Computed values

PBE run on HfWO4 (Cmmm) finished: Debye temperature derived from elastic moduli = 413.3 K
LDA run on Y2In2Ga3AlN8 (Pm, no. 6) finished: formation energy = -0.9 eV per atom
r2SCAN+rVV10 run on W2GeSi3 (Pm, no. 6), neutral Si-on-W antisite (SiW) (next to 2 Ge and 8 Si), 24-atom cell finished: density of states within about 0.4 eV of the Fermi energy = 0.279 states/eV per atom
PBE run on WGeSi (110) (P4/mmm, no. 123), 9.2 Å film finished: theoretical energy band gap = 0.0 eV
HSE06 run on wurtzite AlP (P63mc), (10-10) surface, 10.0 Å film finished: theoretical energy band gap = 2.6 eV; vs experiment: bulk AlP (zincblende, F-43m): band gap 2.41 eV (300 K, indirect)
r2SCAN+rVV10 run on 3R-NbS2, nanosheet, 2 layers finished: electron work function = 6.3 eV
PBEsol run on Al4As3P (P-43m, no. 215) finished: direction-averaged hole mass mh (harmonic mean) = 0.254 m0, Voigt–Reuss–Hill shear modulus = 41.13 GPa, Hill Young's modulus EH = 104.5 GPa, largest normal-mode wavenumber at the simulation cell's Brillouin-zone center = 395.7 cm-1, mixing enthalpy with respect to F-43m AlP and F-43m AlAs = 5.167 meV atom⁻¹, ν_VRH = 0.271
PBE run on Mg2ZnSi3N6 (010) (Cm, no. 8), 13.8 Å film finished: theoretical energy band gap = 1.2 eV
PBEsol run on Pd (Fm-3m), (111) surface, 20.5 Å film finished: electron work function = 5.4 eV; vs experiment: work function 5.55 eV ((111) face)
PBEsol run on marcasite-type CrSb2 (010), 10.3 Å film (remark: not the ground state) finished: net magnetic moment μ = 1.1 μ_B/atom
EAM (force field) run on PdMg3 (111) (Pm-3m, no. 221), 4.8 Å film finished: specific surface energy = 0.6 J/m^2
PBE run on CsRb4Ca2As3 (I4/mmm, no. 139), neutral vacancy on the As sublattice (VAs) (4-fold site), 30-atom cell finished: average outward displacement of the defect's nearest neighbors = 0.114 Å, maximum host-atom displacement Δr_max = 0.119 Å
PBEsol run on β-Ti3Au (Pm-3n), Li substituting for Au, 1 in 8 finished: density of states within about 0.4 eV of the Fermi energy = 1.142 states/eV per atom
LDA run on WReMoS6, nanosheet finished: density of states within about 0.4 eV of the Fermi energy = 0.477 states/eV per atom
PBEsol run on TiTa2Si6 (C222, no. 21) finished: volume per atom = 14 Å³ per atom
PBE run on α-Si3N4 (P31c), C substituting for N (site 4 of 4), 1 in 16 finished: substitution energy E_sub = 3.7 eV
HSE06 run on MoSSe, neutral Mo-on-Se antisite (MoSe) in a sheet, 36-atom cell (remark: doubtful) finished: electron affinity = 4.7 eV
LAK run on Zn5S3SeTe (100) (Imm2, no. 44), 3.9 Å film (remark: doubtful: it includes the strain energy of another functional's geometry) finished: specific surface energy = 0.3 J/m^2
PBEsol run on MoP4 (C2/c), (001) surface, 5.4 Å film finished: average nearest-neighbor distance = 2.213 Å, film thickness measured between the outermost atomic centers = 3.685 Å, shortest interatomic distance = 2.180 Å
PBE run on SnSi6Ge7 (Cm, no. 8), neutral Ge interstitial (Ge(i)), 42-atom cell, from the pure elements finished: formation energy = 2.5 eV
PBEsol run on Mg2ZnAl2Si3N8 (Pm, no. 6) finished: average distance d_avg from Zn to the 4 nearest atoms = 2.027 Å, average distance d_avg from Mg to the 4 nearest atoms = 2.019 Å
PBE run on Na3SbO4 (P2/c) finished: density ρ = 4.147 g/cc, average nearest-neighbor distance = 2.133 Å, lattice parameter along the a axis = 5.878 Å, unit-cell parameter b = 6.677 Å, lattice parameter c = 5.516 Å, β (conventional cell) = 109.6 deg; vs experiment: a = 5.795, b = 6.595, c = 5.418 Å (diffraction, on the paper's own axes)
r2SCAN run on BiSbS3, neutral Sb-on-S antisite (SbS) (next to 1 Bi and 2 Sb) in a sheet, 20-atom cell (remark: doubtful) finished: electron work function = 6.0 eV
PBE run on Ba2HfO4 (I4/mmm, no. 139), neutral Cu interstitial (Cu(i)), 35-atom cell finished: net magnetic moment of the simulation cell (spin only) = 1 Bohr magnetons, highest spin moment of any atom = 0.242 Bohr magnetons
PBE+D3(BJ) run on ZrSiTe (P4/nmm, no. 129), substitutional Se impurity at the Te site (SeTe), 1 in 16 finished: substitution energy E_sub = -0.8 eV
r2SCAN run on YInScAlO6 (R3) finished: volume per atom = 11 Å³ per atom
HSE06@PBE run on SnSSe (P3m1, no. 156), nanosheet, 4 layers finished: theoretical energy band gap = 1.3 eV; vs experiment: SnSSe (alloy, P-3m1): band gap 1.59 eV (nanostructure, diffuse reflectance)
LDA run on Ca4PSbO (I4mm) (remark: without LO-TO splitting) finished: highest phonon wavenumber at q = 0 (without LO–TO splitting) = 427 cm-1
PBE run on WVS4 (P-6m2, no. 187) (remark: doubtful: it includes the strain energy of another functional's geometry) finished: formation energy = -0.8 eV per atom
HSE06@PBE run on GeSiO4 (100) (P-421m, no. 113), 6.5 Å film finished: theoretical energy band gap = 4.7 eV
r2SCAN run on YTeCl (P63mc) finished: formation energy = -2.0 eV per atom
PET-OMAD-S (machine-learned potential) run on InGaN2 (R3m, no. 160), substitutional Sn impurity at the In site (SnIn), 1 in 7 finished: substitution energy E_sub = -0.1 eV